Computed values

Zr₅Ge₃P (space group P6₃/mcm, No. 193) by r²SCAN => K_0 133 GPa
Mn₃Al₂B₂ (space group Cmmm, No. 65) by r²SCAN => formation energy per atom -0.3 eV/atom
Au₃GeSb (space group C2/m, No. 12) by r²SCAN => D(E_F) with spin-orbit interaction 0.31 per eV per atom
W2MoAl (space group P42/mmc) by r²SCAN => intraband plasma frequency 4.55 eV, rms band velocity at the Fermi level 5.50 ×10⁵ m/s, resistivity–mean free path product (ρλ) 13.4 ×10⁻¹⁶ Ω m², lowest Drude plasma frequency 4.28 eV, maximum plasma frequency 5.03 eV, product of bulk resistivity and mean free path (ρ_0λ) along the optimal axis 11.0 ×10⁻¹⁶ Ω m²
K₂MnCl₆ (space group Fm3̄m, No. 225) by r2SCAN+U => rigidity modulus 9.4 GPa, tensile modulus 24.0 GPa, Poisson's ratio 0.27, density 2.51 g cm⁻³, incompressibility K 17.3 GPa, universal anisotropic index 0.37; vs experiment: density 2.56 g/cm³ (K2PtCl6 type, powder, X-ray density)
La₂YTe₄ (space group Imma, No. 74) by r2SCAN+rVV10 => average La Bader charge 1.64 e, average Y Bader charge 1.79 e, average Te Bader charge -1.27 e
Gd₆H₂C₃O (space group C2/m, No. 12) by r²SCAN => 2p orbital population per C atom (occupied states) 3.2, occupied C 2p band center relative to the Fermi level -1.76 eV, 2p orbital population per O atom (occupied states) 4.9, occupied O 2p band center relative to the Fermi level -4.88 eV
Mg4PdPt2Ag (space group R-3m) by r²SCAN => elastic constant C11 178 GPa, elastic constant C12 82.7 GPa, elastic constant C13 63.0 GPa, elastic constant C33 198 GPa, elastic constant C44 27.9 GPa, elastic constant C14 -27.5 GPa
Ag₅V₁₂O₃₂ (space group Cm, No. 8) by r2SCAN+U => magnetic moment per atom 0.0 μ_B/atom
BaZnGa₃ (space group I4̄m2, No. 119) by r²SCAN => electronic DOS at the Fermi energy 0.33 per eV per atom
Hf₂CuAl (space group Amm2, No. 38) by r²SCAN => average Hf Bader charge 1.04 e, average Cu Bader charge -1.72 e, average Al Bader charge -0.37 e
AgSeF5 (space group Cc) by r²SCAN => density of states effective mass for electrons 2.3 m0, N_c at 300 K 8.7e+19 cm⁻³, energy separation between the two lowest conduction bands 0.30 eV, hole effective mass 11 m0, DOS effective mass m*_DOS (holes) 17 m0, effective DOS N_v (T = 300 K) 1.8e+21 cm⁻³
Nb₂Fe₃Ni (space group P6₃/mmc, No. 194) by r²SCAN => worst-axis resistivity scaling figure of merit ρ_0 × λ 41.5 ×10⁻¹⁶ Ω m²
Mg3Pt4Si2 (space group C2/m) by r²SCAN => mean atoms-in-molecules (AIM) basin volume for Mg 5.6 Å3, mean atoms-in-molecules (AIM) basin volume for Pt 26.4 Å3, mean atoms-in-molecules (AIM) basin volume for Si 11.5 Å3
Ac2FeInO6 (space group C2/m) by HSE06 => magnitude of the largest Fe magnetic moment within atomic spheres 4.04 Bohr magnetons
ZrRu3Al2 (space group P4/mmm) by r²SCAN => electric field gradient V_zz at Zr -2.13 ×10²¹ V/m², quadrupole asymmetry parameter for zirconium 0.00, modulus of the zirconium nuclear quadrupole coupling e²Qq/h 9.08 MHz, highest Zr NQR frequency 2.72 MHz, electric field gradient V_zz at Al -0.56 ×10²¹ V/m², quadrupole asymmetry parameter for aluminum 0.00
YPdAl₃ (space group Pnma, No. 62) by r²SCAN => shortest Pd–Al bond length 2.43 Å, shortest Y–Al bond length 3.07 Å
Ti₄V₂Zn₃C₃ (space group C2/c, No. 15) by r²SCAN => electronic DOS at the Fermi energy 0.46 per eV per atom
Tl₃Ce₂NpSe₆ (space group C2/m, No. 12) by r2SCAN+rVV10 => energy above the convex hull 0.0 meV/atom, cohesive energy (E_coh) 4.58 eV/atom, density 7.23 g cm⁻³, energy of formation including the spin-orbit interaction -1.454 eV/atom
Cs2SrSn2Se4 (space group C2/m) by r2SCAN+rVV10 => ΔE(VB1–VB2) 1.00 eV
CsErMnCl₆ (space group P312, No. 149) by HSE06 (remark: 4f moments left out) => magnitude of the largest Mn magnetic moment within atomic spheres 4.51 Bohr magnetons
Nb₂SiTe₄ (space group P2/m, No. 10) by HSE06 => calculated electronic band gap E_g with SOC included 0.00 eV; vs experiment: Nb2SiTe4 (monoclinic layered, P21/c): band gap 0.39 eV (77 K, scanning tunnelling spectroscopy)
stage-1 LiC₆ by r²SCAN => worst-axis resistivity scaling figure of merit ρ_0 × λ 40.4 ×10⁻¹⁶ Ω m²
CaSc₃Pt₄ (space group P4/mmm, No. 123) by r²SCAN => shortest Sc–Pt bond length 2.74 Å, shortest Ca–Pt bond length 3.13 Å
Mo2Mn4Al3C3 (space group C2/c) by r²SCAN => 4d orbital population per Mo atom (occupied states) 5.2, occupied Mo 4d band center relative to the Fermi level -3.54 eV, 3d orbital population per Mn atom (occupied states) 5.6, occupied Mn 3d band center relative to the Fermi level -2.71 eV, 3p orbital population per Al atom (occupied states) 2.3, occupied Al 3p band center relative to the Fermi level -3.88 eV
Cs₆CrAs₄ (space group P6₃mc, No. 186) by r2SCAN+rVV10 => shortest Cr–As bond length 2.29 Å, shortest Cs–As bond length 3.51 Å
NiCr2TiO6 (space group R3) by r2SCAN+U => energy above the convex hull 16 meV/atom, density 5.14 g cm⁻³
NiSi₂P₃ (space group Imm2, No. 44) by r²SCAN => elastic constant C44 83.0 GPa, elastic constant C55 76.0 GPa, elastic constant C66 39.0 GPa
Sn4SbSe7 (space group Cm) by r2SCAN+rVV10 => elastic constant C46 -2.7 GPa
Pb₃(AsO₄)₂ (space group R3̄m, No. 166) by r²SCAN => first-order pressure coefficient of the electronic gap 35.5 meV/GPa, calculated hydrostatic deformation potential of the gap (dE_g/dlnV) -2.78 eV, calculated derivative of the smallest direct gap with respect to ln V -2.83 eV, incompressibility K 78.2 GPa
SrLa₅Al₃ (space group P6₃/mcm, No. 193) by r²SCAN => unscreened intraband plasma energy 2.33 eV, smallest principal value of unscreened ħω_p 1.98 eV, ħω of the lowest plasmon 11.63 eV, quasi-static Q_LSPR (−ε_1/ε_2) at 633 nm 0.34, total solar absorptance of an opaque surface 40 %, visible transmittance T_vis at a film thickness of 10 nm 23 %
K3Ti2Cl9 (space group Cmc21) by r2SCAN+U+rVV10 => magnetic moment per atom 0.0 μ_B/atom